First-principles data

Compound & Symmetry & Case & Theory & Remark & Result & experiment \\
\hline
monoclinic ZrCo3Ge2Si2 & Pm & - & r2SCAN+rVV10 & - & heat of formation -0.22 eV/atom & - \\
rock-salt HgS & - & - & HSE12s & - & atomic volume 20.9 A^3/atom & HgS (F-43m): volume = 25.05 Å³/atom (diffraction) \\
Fe2Ni2OsIr7 & Cmm2 & - & HISS & doubtful & atomic volume 13.5 A^3/atom & - \\
orthorhombic ScRh4In3 & Pmmm & - & BLYP & - & average DOS within approximately ±0.2 eV of the Fermi level 0.288 states/eV per atom & - \\
hexagonal HgTe & P6422 & - & HSE06 & - & average DOS within approximately ±0.2 eV of the Fermi level 0.015 states/eV per atom & - \\
tetragonal TiGeSe & P4/nmm & +1% uniaxial deformation along [100] & BEEF-vdW & - & E_strained − E_unstrained 0.859 meV atom⁻¹; axial stress under uniaxial loading (tensile positive) 1.654 GPa & - \\
orthorhombic FeRhNi4 & Amm2 & - & PBEsol+DMFT & - & largest persistent d-electron local moment in the paramagnet 2.572 μB; largest instantaneous d-shell magnetic moment 2.797 μB & - \\
Cs2InCl5 & P4/mmm & - & PET-OMat-S (machine-learned potential) & - & heat of formation -1.80 eV/atom & - \\